Calculated properties

- 2H-copper aluminum oxide, -2.4% biaxial strain in the (11-20) plane: r2SCAN unit-cell edge length a 2.804 Å, c 11.02 Å, volumetric mass density 5.318 g/cm^3, nearest-neighbor distance averaged over all atoms 1.828 Å, shortest center-to-vertex distance in the O coordination polyhedron 1.818 Å, maximum distance from O to its first-shell neighbors 1.898 Å; vs expt.: unstrained CuAlO2 (P63/mmc): a = 2.863, c = 11.314 Å; unstrained CuAlO2 (rhombohedral, R-3m): density = 5.104 g/cm³ (X-ray)